formula, space group, system, functional, remark, result, observed
RbKAuAs, P21/m, under biaxial strain of -0.75% in the (010) plane, MACE-MPA-0 (machine-learned potential), -, volume per atom 32.1 A^3/atom, -
Sn2Si3C4Ge, R3m, -, HSE06, -, D(E) averaged from about 0.2 eV below to about 0.2 eV above E_F 0.082 states/eV per atom, -
Hg2Mg3S5, R3m, -, evGW0@r2SCAN, -, theoretical minimum direct band gap 2.092 eV, -
strontium magnesium fluoride, I41/a, -, PBEsol, doubtful: the cell is unstable against strain in DFT, C11 100.0 GPa; C12 60.14 GPa; C13 37.95 GPa; C33 91.03 GPa; C44 19.55 GPa, -
InAlBP3, P3m1, -, LDA, doubtful: the gap is so narrow that the bands may be inverted, average electron effective mass 0.24 mₑ, -
CaPb2Br5Cl, Cm, -, rVV10, -, volume per atom 32.9 A^3/atom, -
Li2AgAuZrS4, I222, -, TM, -, hole conductivity effective mass (directional harmonic mean) 0.796 mₑ, -
SrFeCoSi2, I-4m2, -, MS-B86bl, -, volume per atom 16.8 A^3/atom, -
ZrSHCl, R3m, uniaxial [1-100] strain of +2.4%, r2SCAN+D3(BJ), -, lowest zone-center optical phonon frequency (negative if imaginary) 178.3 1/cm, -
ZrTiVS6, P3m1, keeping the ZrTiSnS6 lattice, HSE06+D3(BJ), -, largest atomic spin magnetic moment 1.149 μ_B, -
ZrCo4Sn, F-43m, -, PBEsol, -, bulk elastic modulus 190 GPa, -
VSnTaS6, P3m1, -, r2SCAN+rVV10, without LO-TO splitting, highest optical phonon frequency at Γ 396 1/cm, -
TiZrNi2, Amm2, -, HSE06, -, D(E) averaged from about 0.2 eV below to about 0.2 eV above E_F 0.411 states/eV per atom; average Fermi velocity 3.723 10⁵ m/s, -
Ti4As5, I4/m, -, PBEsol, -, bulk elastic modulus 99 GPa, -
TaCr2N, Cmmm, -, PBEsol, -, volume per atom 11.4 A^3/atom, -
Ge6SiC, R3m, -, r2SCAN+rVV10, -, D(E) averaged from about 0.2 eV below to about 0.2 eV above E_F 0.059 states/eV per atom, -
rutile-type zirconia, -, -, MS-PBEl, -, volume per atom 13.0 A^3/atom, ZrO2 (P21/c): volume = 11.72 Å³/atom (diffraction)
Mg2Sc3AlO8, R-3m, -, r2SCAN+D3(BJ), -, theoretical energy band gap 4.81 eV, -
Cs2YAgBr6, Fm-3m, -, r²SCAN, -, volume per atom 35.7 A^3/atom, -
NaAgAl2S4, I-4, under biaxial strain of -1% in the (001) plane, HISS, -, theoretical minimum direct band gap 4.498 eV; E(ε) − E(0) 0.675 meV atom⁻¹; mean in-plane stress σ_∥ (positive = tensile) -0.496 GPa, -
La6As2SbBi3, C2/m, under 1.5 GPa pressure, r²SCAN, -, lowest zone-center optical phonon frequency (negative if imaginary) 46.83 1/cm, -
Ag2Au2Br3Cl5, P1, -, r2SCAN+D3(BJ), -, hole conductivity effective mass (directional harmonic mean) 1.337 mₑ; frequency of the highest optical mode at Γ in the computed cell 339.5 1/cm; ΔE_mix vs. C2/c AgAuCl4 and C2/c AgAuBr4 0.430 meV atom⁻¹, -
In4AlN5, Imm2, uniaxial [010] strain of +2.4%, PBEsol, -, lowest zone-center optical phonon frequency (negative if imaginary) 81.95 1/cm, -
chalcopyrite cadmium germanium phosphide, -, uniaxial [001] strain of -1%, PET-OMat-S (machine-learned potential), -, E(ε) − E(0) 0.381 meV atom⁻¹; axial stress under uniaxial loading (tensile positive) -0.535 GPa, -